DFT results

| crystal | symmetry | method | result | experimental value |
|---|---|---|---|---|
| ThMgAsN | R-3m | r2SCAN meta-GGA | energy of formation -1.49 eV/atom | - |
| Cs2Zn(SO4)2·6H2O Tutton's salt | - | r2SCAN meta-GGA | hole mass (along b) 17 m_e; hole mass (at 2° from [101]) 24 m_e; hole mass (at 20° from a) 45 m_e | - |
| cesium lithium hafnium selenide (CsLiHfSe3) | P21/m | r2SCAN+rVV10 | nearest neighbours (Li–Se) 2.48 Å; nearest neighbours (Hf–Se) 2.58 Å; nearest neighbours (Cs–Se) 3.56 Å | - |
| yttrium cobalt sulfide (Y7Co2S2) | Imm2 | r2SCAN meta-GGA | states at the Fermi level 0.58 per eV per atom | - |
| C2H5N2Cl | Cmc21 | r2SCAN+rVV10 | electrons per atom (filled shells, C 2p) 2.5; band centre from the valence band top (filled shells, C 2p) -4.87 eV; electrons per atom (filled shells, H 1s) 0.5; band centre from the valence band top (filled shells, H 1s) -6.06 eV; electrons per atom (filled shells, N 2p) 3.7; band centre from the valence band top (filled shells, N 2p) -4.86 eV | - |
| Cs-Pd-Pb compound Cs3PdPb4 | Pmmn | r2SCAN meta-GGA | computed band gap 0.00 eV | - |
| Rb(H2SO4)(HSO4) | P21/c | r2SCAN meta-GGA | distance to the next valence band 0.00 eV | - |
| CaCuScS3 | Cmcm | r2SCAN meta-GGA | nearest neighbours (Cu–S) 2.28 Å; nearest neighbours (Sc–S) 2.60 Å; nearest neighbours (Ca–S) 2.83 Å | - |
| AlTaO4 | Pnc2 | r2SCAN meta-GGA | bulk modulus 224 GPa | - |
| Gd-Al compound GdAl | Cmcm | r2SCAN meta-GGA | shear modulus 43.4 GPa; Young's modulus 106 GPa; Poisson ratio 0.22; density 6.40 g/cm³; hydrostatic bulk modulus 63.4 GPa; universal anisotropy index 0.17 | GdAl (rhombic, Pbcm): density = 6.374 g/cm³ (X-ray density) |
| ThAl2 | P6/mmm | r2SCAN meta-GGA | colour CIELAB (L*) 80; colour CIELAB (a*) 3; colour CIELAB (b*) -3; colour CIELAB (C*) 4 | - |
| Cr3Sb(PO4)6 | P1 | r2SCAN+U | energy of formation -2.18 eV/atom | - |
| cesium tantalum oxide (Cs8Ta6O19) | I4/m | r2SCAN meta-GGA | computed band gap 4.19 eV | - |
| Gd2Cu(SO4)2(TeO3)2 | P-1 | r2SCAN+U | quadrupole coupling size (Cu) 97.8 MHz; highest NQR line (Cu) 49.9 MHz; field gradient Vzz (Te) -49.0 ×10²¹ V/m²; field gradient's asymmetry (Te) 0.18; field gradient Vzz (S) -1.85 ×10²¹ V/m²; field gradient's asymmetry (S) 0.97 | - |
| copper aluminum bromide (CuAl2Br8) | C2/m | r2SCAN+rVV10 | volume 30.3 Å³/atom | - |
| C9H7FN2O | P212121 | r2SCAN+rVV10 | hole mass (along a) 1.3 m_e; hole mass (along b) 36 m_e | - |
| Sc-W-Fe compound Sc3WFe8 | R3m | r2SCAN meta-GGA | magnetisation 1.02 T; spin polarisation at Fermi level 10 % | - |
| Ca-Mg-Sn compound CaMgSn | P-62m | r2SCAN meta-GGA | interband ε2 (0.5 eV) 0.81; interband ε2 (0.75 eV) 0.69; interband ε2 (1 eV) 0.79; interband ε2 (1.25 eV) 1.6; interband ε2 (1.5 eV) 17; interband ε2 (2 eV) 37 | - |
| C13H16S5 | P21 | HSE06 hybrid DFT | computed band gap 2.83 eV | - |
| ZnAl2SiO6 | C2/c | r2SCAN shifted to the HSE06 gap | refractive index at long wavelengths 1.52; electronic permittivity 2.31; refractive index at 589 nm 1.53; birefringence at long wavelengths 0.048; birefringence at 589 nm 0.049; Abbe number 65 | - |
| Fe3F8·2H2O | P-1 | r2SCAN+U | effective density of valence states at 300 K 1.2e+21 per cm³; distance to the next valence band of its spin 2.96 eV; distance to the valence top of the other spin 1.56 eV | - |
| CaMnO3 | P6322 | r2SCAN+U | computed least direct gap 3.00 eV | CaMnO3 (Pnma): optical gap = 1.55 eV (at room temperature, from the onset of optical conductivity) |
| Ba-Rh-Sn compound BaRhSn2 | Cmcm | r2SCAN meta-GGA | electrons per atom (filled shells, Ba 5p) 6.0; band centre from the Fermi level (filled shells, Ba 5p) -13.89 eV; electrons per atom (filled shells, Rh 4d) 8.6; band centre from the Fermi level (filled shells, Rh 4d) -2.20 eV; electrons per atom (filled shells, Sn 5s) 1.5; band centre from the Fermi level (filled shells, Sn 5s) -7.31 eV | - |
| scandium zirconium indium boride (Sc2ZrInB) | P4/mmm | r2SCAN meta-GGA | interband ε2 (0.5 eV) 41; interband ε2 (0.75 eV) 28; interband ε2 (1 eV) 23; interband ε2 (1.25 eV) 19; interband ε2 (1.5 eV) 17; interband ε2 (2 eV) 15 | - |
| Na2SrGeS4 | R3c | r2SCAN meta-GGA | mean Bader charge (Na) 0.86 e; mean Bader charge (Sr) 1.58 e; mean Bader charge (Ge) 1.42 e; mean Bader charge (S) -1.18 e | - |
| ordered In0.5Ga0.5As0.5P0.5 | R3m | r2SCAN+rVV10 shifted to the HSE06 gap | refractive index at 589 nm (across c) 3.67; refractive index at 589 nm (along c) 3.65 | - |
| KNa2HgF6 | R3 | r2SCAN meta-GGA | states at Fermi level with spin-orbit coupling 1.00 per eV per atom | - |
| Ca3Cu4Ga2 | C2/m | r2SCAN meta-GGA | mean Bader basin volume (Ca) 14.2 Å³; mean Bader basin volume (Cu) 22.2 Å³; mean Bader basin volume (Ga) 22.9 Å³ | - |
| Mg-Au-Zn compound MgAuZn2 | Pmmn | r2SCAN meta-GGA | width of hyperbolic range 0.00 eV; mean interband ε2 from 800 to 2500 nm 47 | - |
| Rh5Zn2GeB2 | P4/mbm | r2SCAN meta-GGA | interband ε2 (0.5 eV) 40; interband ε2 (0.75 eV) 37; interband ε2 (1 eV) 39; interband ε2 (1.25 eV) 28; interband ε2 (1.5 eV) 22; interband ε2 (2 eV) 19 | - |
| europium chromium fluoride (EuCrF6) | Fm-3m | r2SCAN+U | electron density of states mass 25 m_e; effective density of conduction states at 300 K 3e+21 per cm³; distance to the next conduction band of its spin 3.58 eV; distance to the conduction bottom of the other spin 3.82 eV; hole mass 16 m_e; hole density of states mass 27 m_e | - |
| Sc2Hf2Zr | R-3m | r2SCAN meta-GGA | nearest neighbours (Hf–Hf) 3.08 Å; nearest neighbours (Sc–Sc) 3.20 Å; nearest neighbours (Zr–Zr) 3.20 Å | - |